DFT results

formula	space group	system	method	result	expt.
Co3Si	P63/mmc	Hf on the Co site, 1 of 18 replaced	r²SCAN	unit cell dimension a 4.989 Å; unit-cell parameter c 3.967 Å; doped-site bond distance d_avg, averaged over the 12 nearest neighbours 2.562 Å; relative change in mean atomic volume 4.856 %	-
C2UV	Pnma	-	r²SCAN	unit cell dimension a 5.550 Å; unit-cell parameter b 3.192 Å; unit-cell parameter c 10.74 Å	a = 5.523, b = 3.25, c = 10.714 Å (on the paper's own axes)
CGe6Si3	I-4m2	B on the C site, 1 of 5 replaced	r²SCAN	unit cell dimension a 3.804 Å; unit-cell parameter c 27.20 Å; doped-site bond distance d_avg, averaged over the 4 nearest neighbours 2.221 Å; relative change in mean atomic volume 0.359 %	-
B2Fe4MnP	Fmmm	Se on the P site, 1 of 4 replaced	GGA-PBEsol	unit cell dimension a 7.678 Å; unit-cell parameter b 7.679 Å; unit-cell parameter c 10.19 Å; doped-site bond distance d_avg, averaged over the 10 nearest neighbours 2.408 Å; relative change in mean atomic volume 1.577 %	-
Co2Si3W	P-4m2	-	r²SCAN	unit cell dimension a 3.846 Å; unit-cell parameter c 5.433 Å	-
full-Heusler Co2FeGa	-	Pt on the Fe site, 1 of 8 replaced	GGA-PBEsol	unit cell dimension a 5.665 Å; doped-site bond distance d_avg, averaged over the 8 nearest neighbours 2.503 Å; relative change in mean atomic volume 1.508 %	-
ScTa3Ru4	P4/mmm	-	r²SCAN	unit cell dimension a 4.463 Å; unit-cell parameter c 6.322 Å; mass per unit volume 13.08 g/cm^3; ⟨d_NN⟩ 2.732 Å; mean Ta–neighbor distance (8 nearest neighbors) 2.733 Å	-
HfN4Ti2V	P4mm	Se on the N site (next to 1 Hf and 5 Ti), 1 of 16 replaced	r²SCAN	unit cell dimension a 3.102 Å; unit-cell parameter c 8.821 Å; doped-site bond distance d_avg, averaged over the 6 nearest neighbours 2.456 Å; relative change in mean atomic volume 6.681 %	-